iron oxide (Fe6O7) (R3) was studied in r²SCAN+U, where its largest atomic magnetic moment equals 3.99 μ_B, its saturation magnetisation μ_0M_s equals 0.60 T and its energy gain of the FM state over the most stable alternative spin configuration equals -133 meV per magnetic atom. Within G₀W₀@r²SCAN, before the exciton, Cs2Ti2O5 (R32) is found to have a calculated fundamental gap from G0W0 without electron–hole interaction of 6.33 eV. Within r²SCAN+rVV10, Ba3Ge2O4Te3 (R3m) is found to have a mass per unit volume of 5.35 g/cm3, an energy relative to the most stable decomposition products of -20 meV per atom and an E_coh per atom of 4.85 eV per atom. Measurements on it find a density of 5.366 g/cm³ (trigonal, X-ray density). Within DD-r²SCANH with spin-orbit coupling, cesium titanium oxide (Cs2TiO3) (Cmcm) is found to have an Eg^dir − Eg (DD-r2SCANH) of 0.10 eV. Within DFT-r2SCAN, lanthanum niobium vanadium oxide (LaNb2VO6) (Amm2) is found to have a V/N of 13.0 Å³/atom. delta-TiH2 (Fm-3m) was studied in DFT-PBE, where its mass per unit volume equals 3.83 g/cm3, its energy relative to the most stable decomposition products equals -61 meV per atom, its E_coh per atom equals 3.77 eV per atom and its total DOS at the Fermi energy equals 0.70 per eV per atom. Experiment gives TiH2 (Fm-3m) a density of 3.752 g/cm³ (fcc). Experiment gives TiH2 (phase not stated) a cohesive energy of 3.59 eV per atom. Within DFT-PBE, intermetallic Eu2CoGa6 (Fm-3m) is found to have a largest atomic magnetic moment of 6.64 μ_B, a saturation magnetisation μ_0M_s of 0.00 T, a modulus of the electron spin polarization P(EF) of 0.0 % and an energy gain of the FM state over the most stable alternative spin configuration of -16 meV per magnetic atom. Within r²SCAN+U, Sr2Mn2AsF5 (I4mm) is found to have a magnetic moment of 0.00 μ_B/atom. LiScZrO4 (P2/c) was studied in the RPA on formation and cohesion (on PBEsol's orbitals) (remark: from hcp Zr), where its E_f (RPA) equals -3.38 eV per atom. Within DFT-PBE, Na2GeTeO6 (P-31c) is found to have a V/N of 12.6 Å³/atom. In experiments on it, the volume is 11.96 Å³/atom (diffraction). Within DFT-HSE06, thallium copper telluride (TlCuTe) (Pnma) is found to have a calculated minimum vertical gap between the valence and conduction bands of 1.29 eV. thallium manganese fluoride (TlMnF4) (C2/c) was studied in r²SCAN+U fit to orders, Monte Carlo, where its Curie temperature from energy mapping equals 36 K. Within DFT-r2SCAN, Ag2BaSiSe4 (I-42m) is found to have a V/N of 26.3 Å³/atom. Within DFT-r2SCAN, Ba2SiO3(CO3) (P1) is found to have a mass per unit volume of 4.26 g/cm3, an energy relative to the most stable decomposition products of 22 meV per atom and an E_coh per atom of 6.16 eV per atom. Within r²SCAN+rVV10, lutetium nickel oxide (LuNiO3) (Pnma) is found to have a formation enthalpy of -2.57 eV per atom. intermetallic Y3Rh2IrSn3 (P-62m) was studied in DFT-r2SCAN, where its mass per unit volume equals 8.93 g/cm3, its energy relative to the most stable decomposition products equals 10 meV per atom, its E_coh per atom equals 5.39 eV per atom and its total DOS at the Fermi energy equals 0.94 per eV per atom.